## BeAl2O4 (Fd-3m)
DFT (r2SCAN) results
bulk modulus B0: 226 GPa
experiment: BeAl2O4 (Pnma): bulk modulus 242 GPa (high-pressure X-ray diffraction)

## AgLiF4 (C2/c)
DFT (r2SCAN) results
density: 4.41 g/cc
energy above the convex hull of competing phases: -47 meV per atom
E_coh: 3.20 eV per atom

## BaSiP2O8 (C2/m), (11-2) surface
DFT (r2SCAN) results
surface energy: 0.68 J m⁻²

## Cs6O(NO3)(N3)3 (R-3c)
hybrid DFT (HSE06) results
calculated smallest valence-to-conduction band separation at the same k-point: 2.54 eV
calculated band gap with SOC: 2.54 eV

## Sn3InLiCs4 (P1)
DFT (r2SCAN) results
total magnetic moment per atom: 0.00 Bohr magnetons per atom

## NiZnCu2O5 (P2/m)
r2SCAN+U results
remark: the magnetic order is undecided
maximum on-site magnetic moment: 1.62 μ_B
net magnetization: 0.00 T
abs((N_↑ − N_↓)/(N_↑ + N_↓)) at EF: 0.00 %
energy gain of the FM state over the most stable alternative spin configuration: -41 meV per magnetic atom

## Fe3VTi2 (P6_3/mmc)
DFT (PBEsol) results
bulk modulus B0: 198 GPa

## AlB4O6N (F-43m)
AFQMC on cohesion (with the RPA's size correction) results
E_coh (AFQMC): 6.73 eV per atom
relative correlation contribution to the cohesive energy: 28 %

## Ti3Ru10B6 (P3m1), no spin
DFT (r2SCAN) results
E_form: -0.35 eV per atom

## Sc2IrO5 (Cm)
hybrid DFT (HSE06) results
E_form: -2.56 eV per atom

## MgCu4Sn (F-43m), (110) surface
DFT (r2SCAN) results
work function: 4.22 eV

## CrGe (P2_13), (210) surface
DFT (r2SCAN) results
surface energy: 1.14 J m⁻²